When Bi-IV (Cmce) is calculated with HSE06, the volume is 31.6 Å³ per atom. Experimentally, Bi (R-3m) has a volume of 34.99 Å³/atom (4 K, diffraction). When SrZnO$_2$ (strontium zinc oxide) (R$\bar{3}$m, rhombohedral) (at 3 GPa) is calculated with SCAN+rVV10, the volume is 17.8 Å³ per atom. In the lab, SrZnO2 (Pnma) at ambient pressure shows a volume of 13.90 Å³/atom (diffraction). We ran BEEF-vdW on PbAgRbF$_6$ (P312, trigonal) and found that its volume is 21.9 Å³ per atom. When Ag2O3 (Fdd2) (-1.5% uniaxial strain along [001]) is calculated with r2SCAN, the volume is 12.4 Å³ per atom. As measured, unstrained Ag2O3 (Fdd2) has a volume of 12.36 Å³/atom (diffraction). We ran r2SCAN+D3(BJ)-ATM on Ti$_2$S$_3$Se (C2/m, monoclinic) and found that its volume is 20.0 Å³ per atom. We ran r2SCAN+SOC on Ga$_2$ZnAgBa (I$\bar{4}$m2, tetragonal) and found that its volume is 22.7 Å³ per atom. When AlLa$_3$ (I4/mmm, tetragonal) is calculated with r2SCAN, the volume is 30.6 Å³ per atom. When NiMoAlTi (Cmm2, orthorhombic) is calculated with PBEsol, the volume is 13.8 Å³ per atom. When GaY$_3$Se$_2$ (Immm, orthorhombic) (+2% biaxial strain in the (001) plane) is calculated with r2SCAN, the volume is 25.3 Å³ per atom. We ran r2SCAN on CoCuEuP$_2$ (I$\bar{4}$m2, tetragonal) and found that its volume is 15.2 Å³ per atom. We ran r2SCAN+SOC on HgMgTe$_2$ (Pmn2$_1$, orthorhombic) (at 1 GPa) and found that its volume is 33.6 Å³ per atom. We ran HSE06 on GaNi$_2$Mg (P4/mmm, tetragonal) and found that its volume is 12.7 Å³ per atom. When MgAgAs-type PtTiGe (at 3 GPa) is calculated with MS2, the volume is 17.0 Å³ per atom. We ran HSEsol on CsN$_3$ (cesium azide) (R$\bar{3}$m, rhombohedral) and found that its volume is 26.8 Å³ per atom. We ran PET-OMat-S (machine-learned potential) on Mg$_4$RbP$_2$As (P4/mmm, tetragonal) and found that its volume is 25.4 Å³ per atom. When TiZrSe$_4$ (P2/m, monoclinic) (-1.5% biaxial strain in the (100) plane) is calculated with rVV10, the volume is 23.8 Å³ per atom. Experimentally, unstrained TiZrSe4 (P2/m) has a volume of 23.13 Å³/atom (diffraction).